Hg2SeTe [P3m1], on the lattice of Cd2SeTe | PW91 | calculated band gap: 0.00 eV
AgLiNb2O6 [R3], on the lattice of NaLiNb2O6 | PBE | calculated band gap: 2.28 eV
GeSiO4 [P2_1, no. 4], -2.4% biaxial strain in the (100) plane | HSE06 | calculated band gap: 5.77 eV
Ga6Se7 [P21/m], at 4 GPa | PBEsol | calculated band gap: 0.00 eV
Ba2ZrTiO6 [Fm-3m], at 7.5 GPa | GW (G₀W₀@PBE) | calculated band gap: 3.82 eV; vs experiment: Ba2ZrTiO6 (alloy, Pm-3m) at ambient pressure: band gap 3.3 eV (diffuse reflectance)
zinc-blende aluminum monophosphide [F-43m, no. 216], +2.25% shear strain between [110] and [001] | PBEsol | calculated band gap: 1.34 eV; vs experiment: unstrained AlP (zinc blende, F-43m): band gap 2.43 eV (298 K)
AsSbSTe2 [R3m, no. 160] | PBE0@PBE (remark: doubtful) | calculated band gap: 0.96 eV
SnCu2Au [Amm2, no. 38], +1% biaxial strain in the (001) plane | LDA | calculated band gap: 0.00 eV
Pb5STe4 [I4/mmm] | LDA | calculated band gap: 0.41 eV
Sb2STe2 [Cm, no. 8] | HSE06@PBE | calculated band gap: 0.46 eV
cubic perovskite barium metastannate | PBE | calculated band gap: 0.33 eV; vs experiment: band gap 2.95 eV (cubic perovskite, single crystal, optical transmission)
LaLuO3 [R-3c], at 8 GPa | PBEsol | calculated band gap: 3.78 eV; vs experiment: LaLuO3 (perovskite, Pnma) at ambient pressure: optical gap 5.6 eV